Calculations on Al2ZnNi3 (P4/mmm) with DFT (LDA) (remark: doubtful: it includes the strain energy of another functional's geometry) yield a formation energy of -0.57 eV/atom. Calculations on AlPt6Cr (P4/mmm) with DFT (r2SCAN) yield a formation energy of -0.52 eV/atom. With DFT (r2SCAN), we obtain for InSc2YN4 (Pmmm) a formation energy of -1.54 eV/atom. As measured, TiTe2 (P-3m1) has a formation enthalpy of -50.9 kcal/mol. With HSE06+D3(BJ), we obtain for TiTe2 (Pa-3) (remark: doubtful: it includes the strain energy of another functional's geometry) a formation energy of -0.67 eV/atom. With DFT-PBEsol, we obtain for PdK2H3Cl (Amm2) a formation energy of -0.63 eV/atom. Measurements on CuInS2 (I-42d) find a formation enthalpy of -222 kJ/mol (give or take 0.034, from 902 to 1,110 K, by Knudsen-cell mass spectrometry). With PET-OMat-S (machine-learned potential), we obtain for CuAu-ordered CuInS2 (P-4m2) a formation energy of -0.50 eV/atom. Calculations on La2ZrN2Se2 (I4/mmm) with PET-OMat-S+D3(BJ) (machine-learned potential) yield a formation energy of -1.90 eV/atom. Calculations on Al2NiIr2MnHf2 (P-4m2) with DFT (LDA) (remark: doubtful: it includes the strain energy of another functional's geometry) yield a formation energy of -0.75 eV/atom.